Computed values

At the r2SCAN meta-GGA level, Sr12GdBi10Cu12ScS36 [Pm] shows a bulk modulus B of 54 GPa.
According to r2SCAN meta-GGA, Al₂BeGa₂O₇ [P2₁, monoclinic] has a calculated density of 4.91 g/cm^3 and a cohesive energy of 5.71 eV atom⁻¹.
At the r2SCAN meta-GGA level, lithium carbide [Cmce, orthorhombic] shows a computed band gap of 3.83 eV.
At the r2SCAN+U level, a (0001) slab of CrMn₂O₆Ta [R32, rhombohedral] (remark: may be polar) shows a surface energy per unit area of 1.74 J m⁻².
According to r2SCAN meta-GGA, Au₄BaRb₂ [Immm, orthorhombic] has a modulus of elasticity in shear of 9 GPa and a Young's modulus E of 24 GPa.
At the r2SCAN, against HSE06's band edges level, a Na substitutional on Sr (Na_Sr) in strontium gallium tantalate [I4/m, tetragonal] shows a donor level below the CBM of 5.17 eV, a dopant acceptor level above the VBM of 0.64 eV and a deepest defect level measured from the nearest band edge of 0.64 eV.
According to the study of a defect (r2SCAN+rVV10, against HSE06's band edges), the H interstitial (Hᵢ) in Al₂InP₃ [Cmc2₁, orthorhombic] has a defect formation enthalpy at mid-gap E_F under the growth conditions most favourable to the defect of 2.01 eV.
Experimentally, KPZn (P63/mmc) has a volume of 24.48 Å³/atom (diffraction). At the r2SCAN meta-GGA level, KPZn [P6₃/mmc, hexagonal] shows a volume of 24.1 Å³ per atom.
According to r2SCAN meta-GGA, a (101̄1) slab of AgAs₂Si₃Y₄ [R3̄m, rhombohedral] has a surface energy per unit area of 1.18 J m⁻².
According to r2SCAN+rVV10, As₄BaMo₁₆Ta₁₈ [P4/mmm, tetragonal] has a specific surface energy of the easiest face in its most favourable termination of 0.87 J m⁻² and a work function Φ for the most stable facet and termination of 2.01 eV.
According to HSE06 hybrid DFT, Ca₃MoO₆ [R3̄, rhombohedral] has a computed E_g (direct) of 4.03 eV.
According to GGA-PBEsol, Al₂S₂Se₂Sn [C2/c, monoclinic] has a ΔH_f of -0.80 eV atom⁻¹.
At the r2SCAN meta-GGA level, HfN₂Sr [P6₃/mmc, hexagonal] shows a calculated density of 8.62 g/cm^3 and a cohesive energy of 6.04 eV atom⁻¹.
According to r2SCAN meta-GGA, a (2 0 1) slab of NiOsTa₆ [Pm3̄, cubic] (spin-restricted) has an electron work function of 4.21 eV.
According to r2SCAN meta-GGA, a (0 1 0) slab of NbO₆TaZn [P2₁2₁2, orthorhombic] has a ΔE_ads of undissociated H₂ at the r²SCAN level of -0.18 eV.
According to r2SCAN meta-GGA, Pd3SbS5 [P212121] has a volume of 19.5 Å³ per atom.